DFT results

DFT-r2SCAN predicts that IrTaO4 (No. 113) has a ρ of 10.69 g cm⁻³, an E_hull (compound itself excluded from the hull) of 84 meV/atom and a cohesive energy of the solid of 6.48 eV atom⁻¹.

HSEsol predicts that PbCu12Cd6Ge5Te24 (No. 5) has a mean atomic volume of 28.2 Å^3/atom.

DFT-HSE06 predicts that AgTaO3 (C2/m) has a total magnetic moment per atom of 0.00 Bohr magnetons per atom.

DFT-HSE06 gives AgGeF5 (No. 15) a computed direct band gap of 4.41 eV and a computed E_gap with SO coupling of 4.25 eV.

DFT-r2SCAN predicts that Lu2Hf3 (No. 67) has a formation energy of 0.06 eV atom⁻¹.

DFT-r2SCAN predicts that AlN (F-43m) has a shear modulus of 132 GPa and a Young's modulus of 328 GPa. Experiment gives AlN (P63mc) a shear modulus of 130 GPa (polycrystal, ultrasonic). Experiment gives AlN (hexagonal, P63mc) a Young's modulus of 350 GPa (ceramic).

DFT-r2SCAN predicts that NiGeSe (Pca21) has a shear modulus of 72 GPa and a Young's modulus of 178 GPa.

DFT-r2SCAN gives the (40-1) face of Pd16B3 (No. 15) a work function of 5.04 eV.

G0W0 with the Wannier-Mott model (from r2SCAN) predicts that Sc2S3 (Fddd) (remark: with the binding by the Wannier-Mott model) has a computed optical band gap (G0W0-BSE) of 2.44 eV and a lowest zero-momentum exciton energy EX (G0W0/BSE) of 2.47 eV. Measurements on it find a band gap of 2.78 eV.

a search for surface states (r2SCAN+rVV10) predicts that Ga3PSe3 (No. 20) has a computed portion of the bandgap spanned by surface states of 0.01 eV, a computed intrusion of filled surface bands into the bulk gap of 0.00 eV and a computed extension of empty surface states into the gap from the conduction band edge of 0.01 eV.

HSEsol gives Sr2TiGeO6 (No. 225) a total magnetic moment per atom of 0.00 Bohr magnetons per atom.

optB86b-vdW gives Cs2Sr2S3 (No. 166) a formation energy of -1.70 eV atom⁻¹.

r2SCANh gives Cu16CdGa6ZrB8S32 (I-4) a mean atomic volume of 16.6 Å^3/atom.

r2SCAN+rVV10 predicts that LuBiS3 (No. 62) has a ρ of 6.69 g cm⁻³, an E_hull (compound itself excluded from the hull) of 19 meV/atom and a cohesive energy of the solid of 4.65 eV atom⁻¹.

DFT-r2SCAN predicts that Na3PtAu2Sn3 (No. 189) has a mean atomic volume of 22.0 Å^3/atom.

DFT-r2SCAN predicts that NaBC (P-6m2) has a ρ of 2.69 g cm⁻³, an E_hull (compound itself excluded from the hull) of 22 meV/atom and a cohesive energy of the solid of 5.07 eV atom⁻¹.

r2SCAN+U gives Ge7V3O20 (No. 65) a η_OER of 0.40 V, a reaction Gibbs energy ΔG of the OH-to-O step of 1.63 eV and a ΔG(*OH) of 0.38 eV.

r2SCAN+rVV10 gives PbScTe2 (R-3m) a ρ of 6.90 g cm⁻³, an E_hull (compound itself excluded from the hull) of 186 meV/atom, a cohesive energy of the solid of 3.92 eV atom⁻¹ and a Fermi-level density of states of 0.51 per eV per atom.

DFT-r2SCAN gives Mg11Cd6InSe6S12 (No. 1) a computed E_gap with SO coupling of 0.84 eV.

RPBE predicts that the (001) face of Cu7BeGe (No. 8) has an Ead of Cl using RPBE of -1.21 eV, an OH adsorption energy (RPBE) of -1.33 eV and an E_ads(Cl) − E_ads(OH) (RPBE) of 0.12 eV.

DFT-HSE06 predicts that NbCu2Au15In2 (No. 12) has a ρ of 16.29 g cm⁻³ and an E_hull (compound itself excluded from the hull) of 13 meV/atom.

r2SCANh predicts that Ca2TiSn(SO4)6 (No. 146) has a computed Eg of 3.95 eV.

r2SCAN+rVV10 gives the (11-20) face of TlBa2F5 (No. 160) a specific surface energy of 0.43 J m-2.

DFT-r2SCAN gives Bi4Sc11MoS24 (No. 6) a computed Eg of 1.28 eV.

DFT-r2SCAN gives Ba2RuO6 (No. 225) a total magnetic moment per atom of 0.00 Bohr magnetons per atom.

DFT-r2SCAN predicts that η-Zr3V3N has a ρ of 6.48 g cm⁻³, an E_hull (compound itself excluded from the hull) of 16 meV/atom, a cohesive energy of the solid of 5.70 eV atom⁻¹ and a Fermi-level density of states of 0.81 per eV per atom.

DFT-HSE06 gives CaInB3O7 (No. 67) a total magnetic moment per atom of 0.00 Bohr magnetons per atom.

DFT-r2SCAN predicts that Sc2Hf5Nb3C10 (No. 166) has a total magnetic moment per atom of 0.00 Bohr magnetons per atom.

DFT-r2SCAN gives InHf4Sn2N3 (R-3m) a computed Eg of 0.00 eV.

r2SCAN+rVV10 predicts that AgBi3 (No. 44) has a formation energy of 0.16 eV atom⁻¹.

r2SCAN+U gives AlTi3O8 (No. 115) a ρ of 3.71 g cm⁻³, an E_hull (compound itself excluded from the hull) of 110 meV/atom and a Fermi-level density of states of 0.10 per eV per atom.

DFT-r2SCAN predicts that Sc2O3 (scandium oxide) (No. 166) has a mean atomic volume of 13.1 Å^3/atom. Measurements on Sc2O3 (Ia-3) find a volume of 11.92 Å³/atom (diffraction).